DFT results

Crystal & Symmetry & Method & Remark & Result & experimental value \\
\hline
rhombohedral Co$_9$Sc$_2$Ca & R$\bar{3}$m & DFT (r2SCAN) & - & electrons per atom (filled shells, Sc 3d) 2.0; band centre from the Fermi level (filled shells, Sc 3d) -2.27 eV; electrons per atom (filled shells, Co 3d) 7.8; band centre from the Fermi level (filled shells, Co 3d) -2.77 eV & - \\
tetragonal RhCrTaTi & P4mm & DFT (r2SCAN) & - & mean Bader charge (Ti) 1.24 e; mean Bader charge (Ta) 0.66 e; mean Bader charge (Cr) -0.51 e; mean Bader charge (Rh) -1.39 e & - \\
triclinic C$_{11}$H$_{15}$ClN$_4$O & P$\bar{1}$ & r²SCAN+rVV10 & - & electron density of states mass 13 m_e; effective density of conduction states at 300 K 1.1e+21 per cm³; distance to the next conduction band 0.00 eV; hole mass 6.9 m_e; hole density of states mass 6.2 m_e; effective density of valence states at 300 K 3.9e+20 per cm³ & - \\
tetragonal Al$_2$Ni$_5$Ge & I4/mmm & DFT (r2SCAN) & - & nearest neighbours (Ni–Al) 2.45 Å; nearest neighbours (Ni–Ge) 2.50 Å; nearest neighbours (Ni–Ni) 2.50 Å & - \\
CuCo5O8 & R-3m & r²SCAN+U & - & nearest neighbours (Co–O) 1.91 Å; nearest neighbours (Cu–O) 1.97 Å & - \\
La3Pd2Ag3 & Cmcm & DFT (r2SCAN) & - & permittivity at 633 nm (ε1) -1.9; permittivity at 633 nm (ε2) 14 & - \\
La3Sc2Se7 & C2/m & r²SCAN+rVV10 & - & field gradient Vzz (Sc) -2.08 ×10²¹ V/m²; field gradient's asymmetry (Sc) 0.01; quadrupole coupling size (Sc) 11.1 MHz; highest NQR line (Sc) 2.37 MHz & - \\
rhombohedral lutetium hydroxide & R$\bar{3}$ & DFT (r2SCAN) & - & calculated band gap 5.11 eV & - \\
CaCr2HfO6 & R3 & r²SCAN+U & - & nearest neighbours (Cr–O) 1.96 Å; nearest neighbours (Hf–O) 2.06 Å; nearest neighbours (Ca–O) 2.25 Å & - \\
cubic Ni$_7$Co & Fm$\bar{3}$m & DFT (r2SCAN) & - & site moments (Co) 1.96 μB & - \\
rhombohedral In$_2$LaNaCl$_6$ & R3 & r²SCAN+rVV10 & - & electron mass (in the ab plane) 12 m_e; electron mass (along c) 5.5 m_e & - \\
tetragonal Zr$_2$Se & P4/nmm & DFT (r2SCAN) & - & resistivity times mean free path along worst axis 66.6 ×10⁻¹⁶ Ω m²; spin polarisation of current 38 % & - \\
monoclinic Au$_2$NaCs$_3$As$_2$ & Pm & hybrid DFT (HSE06) & - & calculated least direct gap 1.37 eV; calculated band gap with spin-orbit coupling 1.24 eV; calculated least direct gap with spin-orbit coupling 1.33 eV & - \\
cubic potassium hexafluorosilicate & - & DFT (r2SCAN) & - & electrons per atom (filled shells, K 3p) 6.0; band centre from the valence band top (filled shells, K 3p) -9.13 eV; electrons per atom (filled shells, Si 3p) 0.6; band centre from the valence band top (filled shells, Si 3p) -3.73 eV; electrons per atom (filled shells, F 2p) 5.7; band centre from the valence band top (filled shells, F 2p) -1.67 eV & - \\
orthorhombic Mn$_2$AcTlO$_6$ & Imm2 & r²SCAN+U & - & mean Bader charge (Tl) 1.37 e; mean Bader charge (Mn) 1.84 e; mean Bader charge (Ac) 2.30 e; mean Bader charge (O) -1.23 e & - \\
CoNiPd2 & P4/mmm & DFT (r2SCAN) & - & volume 13.2 Å³/atom & - \\
orthorhombic Sn$_6$Zn$_3$La$_2$ & Cmcm & DFT (r2SCAN) & - & nearest neighbours (Zn–Sn) 2.63 Å; nearest neighbours (La–Sn) 3.34 Å & - \\
monoclinic C$_6$H$_{18}$N$_4$O$_6$ & P2$_1$/c & r²SCAN+rVV10 & - & volume 8.1 Å³/atom & volume 8.77 Å³/atom (295 K, diffraction) \\
orthorhombic C$_8$H$_6$Br$_2$O & P2$_1$2$_1$2$_1$ & r²SCAN+rVV10 & - & mean Bader charge (C) 0.10 e; mean Bader charge (H) 0.11 e; mean Bader charge (O) -1.20 e; mean Bader charge (Br) -0.10 e & - \\
Sc4Rh2CuIn & R-3m & DFT (r2SCAN) & - & states at the Fermi level 0.55 per eV per atom & - \\
hexagonal CuK$_4$CsAs$_2$ & P6$_3$/mmc & r²SCAN+rVV10 & - & calculated least direct gap 0.74 eV & - \\
orthorhombic AuGe$_3$Te$_4$ & Amm2 & r²SCAN+rVV10 & - & unscreened plasma energy of free electrons 4.90 eV; least unscreened plasma energy over polarisations 4.54 eV; lowest plasmon 16.81 eV; plasmonic quality −ε1/ε2 at 633 nm 0.48; sunlight absorbed by an opaque piece 26 %; daylight through a 10 nm film 11 % & - \\
hexagonal Hg$_3$Tb & P6$_3$/mmc & DFT (r2SCAN) & - & elastic constant (C11) 91.8 GPa; elastic constant (C12) 62.6 GPa; elastic constant (C13) 52.5 GPa; elastic constant (C33) 120 GPa; elastic constant (C44) 21.0 GPa & - \\
KZnSb & P63/mmc & r²SCAN+rVV10 & - & electron mass (in the ab plane) 0.069 m_e; electron mass (along c) 1.2 m_e & - \\
tetragonal SnNiPt$_2$ & P4/mmm & DFT (r2SCAN) & - & states at Fermi level with spin-orbit coupling 0.25 per eV per atom & - \\
monoclinic Au$_4$Pd$_3$Ta & C2/m & DFT (r2SCAN) & - & nearest neighbours (Pd–Pd) 2.71 Å; nearest neighbours (Au–Au) 2.80 Å; nearest neighbours (Ta–Au) 2.80 Å; nearest neighbours (Ta–Pd) 2.81 Å & - \\
MnPt6Al5 & C2/m & DFT (r2SCAN) & - & energy of formation -0.97 eV/atom & - \\
orthorhombic CuNiFeGe$_2$ & Pmma & DFT (r2SCAN) & - & states at the Fermi level 0.39 per eV per atom & - \\
rhombohedral Rh$_3$Zn$_2$MgO$_8$ & R$\bar{3}$m & DFT (r2SCAN) & - & quadrupole coupling size (Zn) 5.95 MHz; highest NQR line (Zn) 1.78 MHz; field gradient Vzz (Rh) -3.77 ×10²¹ V/m²; field gradient's asymmetry (Rh) 1 & - \\
monoclinic C$_{12}$H$_{16}$Cs$_2$N$_{12}$O$_{16}$Zn & C2/m & r²SCAN+rVV10 & elastically unstable & elastic constant (C46) 8.2 GPa & - \\
triclinic C$_{17}$H$_{11}$Cl$_3$N$_2$O$_3$ & P$\bar{1}$ & r²SCAN+rVV10 & - & mean Bader basin volume (C) 9.3 Å³; mean Bader basin volume (H) 5.8 Å³; mean Bader basin volume (O) 16.5 Å³; mean Bader basin volume (N) 12.2 Å³; mean Bader basin volume (Cl) 30.3 Å³ & - \\
tetragonal Cu$_2$ICl & I$\bar{4}$2d & DFT (r2SCAN) & - & quadrupole coupling size (I) 69.2 MHz; highest NQR line (I) 20.8 MHz; field gradient Vzz (Cl) 2.38 ×10²¹ V/m²; field gradient's asymmetry (Cl) 0.00; quadrupole coupling size (Cl) 4.70 MHz; highest NQR line (Cl) 2.35 MHz & - \\